Computed values

DFT-r2SCAN gives VP [Pnma] an Im ε_inter at ħω = 3 eV of 12 and an Im ε_inter at ħω = 5 eV of 13. DFT-r2SCAN predicts that Ir2La5Sb [I4/mcm] has a cell volume per atom of 29 Å³/atom. DFT-r2SCAN predicts that Cu2BaO4 [I4_1/a] has a K0 of 115 GPa. DFT-r2SCAN gives ordered LiAg2In0.5Ga0.5 [P4/mmm] a nearest-neighbour bond length d(Ag–Ga) of 2.72 Å, a nearest-neighbour bond length d(Li–Ag) of 2.72 Å and a nearest-neighbour bond length d(Ag–In) of 2.87 Å. DFT-r2SCAN predicts that Au2Y7S2 [Imm2] has a 44 component of the elastic stiffness tensor in Voigt notation of 27.6 GPa, a 55 component of the elastic stiffness tensor in Voigt notation of 41.5 GPa and a 66 component of the elastic stiffness tensor in Voigt notation of 47.6 GPa. r2SCAN+rVV10 shifted to the HSE06 gap gives TeSe [P1] a calculated absorption onset relative to the band gap of 0.10 eV, a threshold energy for direct absorption of 10 per micrometer of 1.60 eV, an α at 589 nm (direct transitions only) of 32 per μm and an ideal PCE at 0.5 μm absorber thickness (direct transitions only) of 28.7 %. DFT-r2SCAN predicts that SnPt3Tl2S6 [P-3m1] has a convex hull distance ΔE_hull of 0.0 meV/atom, an E_coh per atom of 4.11 eV per atom, a density of 7.67 g/cm³ and a formation energy with SOC of -0.562 eV per atom. DFT-r2SCAN predicts that UTh2Sr3N6 [C2/m] has a D(EF) with spin-orbit interaction of 0.30 per eV per atom. DFT-r2SCAN gives ZnAu3Ba2Ge4 [P-4m2] (remark: metallic, and in good metals electrons carry most of the heat) a bulk modulus divided by modulus of rigidity of 2.34, a longitudinal elastic wave velocity (vl) of 3.54 km s⁻¹, a vt of 1.85 km s⁻¹, an average speed of sound of 2.07 km s⁻¹, a characteristic Debye temperature Θ of 218 K and a minimum lattice contribution to the thermal conductivity of 0.51 W/(m K). r2SCAN+U+rVV10 predicts that Mn2Ag3Br8 [C2/m] has a nearest-neighbour bond length d(Mn–Br) of 2.47 Å and a nearest-neighbour bond length d(Ag–Br) of 2.70 Å. DFT-r2SCAN predicts that PtIrRuNb [Pmmm] has a D(EF) with spin-orbit interaction of 0.39 per eV per atom and an E_coh (SOC) of 6.58 eV per atom. DFT-r2SCAN predicts that Cu4Pd8Sr [I4/mmm] has a K0 of 142 GPa. DFT-r2SCAN predicts that Ga2IrY2 [C2/m] has an average net Bader charge per Y atom of 1.66 e, an average net Bader charge per Ir atom of -1.84 e and an average net Bader charge per Ga atom of -0.74 e. DFT-r2SCAN predicts that Zn2Ag3Mg2 [C2/m] has a nearest-neighbour Zn–Zn distance of 2.62 Å, a nearest-neighbour bond length d(Ag–Zn) of 2.69 Å and a nearest-neighbour bond length d(Mg–Ag) of 2.83 Å. DFT-r2SCAN predicts that Ni9Ga2Al [P4/mmm] has a local magnetic moment on Al of -0.03 μB. DFT-r2SCAN gives Pd2Mg3 [R-3] a R(450 nm) of 61 %, a R(550 nm) of 72 %, a R(633 nm) of 75 % and a R(650 nm) of 76 %. DFT-r2SCAN gives LuSeCl [Pmmn] an electronic band gap at the r2SCAN level without SOC of 2.56 eV. DFT-r2SCAN predicts that Pd3BaTe2 [C2/m] has a nearest-neighbour bond length d(Pd–Te) of 2.59 Å and a nearest-neighbour bond length d(Ba–Pd) of 3.45 Å. DFT-r2SCAN gives Zn2RuLa [C2/c] an unscreened Drude plasma energy of 3.44 eV, a lowest of the three principal unscreened plasma energies of 2.64 eV, an energy of the lowest plasmon mode of 14.20 eV, a negative of the ratio of the real to the imaginary part of the permittivity at 633 nm of 0.01, a percentage of solar radiation absorbed by an opaque slab of 43 % and a light transmittance τv of a 10 nm layer of 20 %. DFT-HSE06 gives Tl2AuF8 [C2/m] a calculated VBM–CBM gap of 1.3 eV. r2SCAN+SOC predicts that MgAs2Se4 [C2/m] has a r2SCAN band gap with spin-orbit coupling of 0.97 eV. DFT-r2SCAN predicts that ScNi4Ag [F-43m] has an E_form of -0.3 eV per atom. DFT-r2SCAN gives InZnCo [Pmmm] a net spin moment of 0.0 μB per atom. r2SCAN+rVV10 predicts that MnKP [P4/nmm] has a cell volume per atom of 22 Å³/atom. Measurements on it find a volume of 23.36 Å³/atom (diffraction).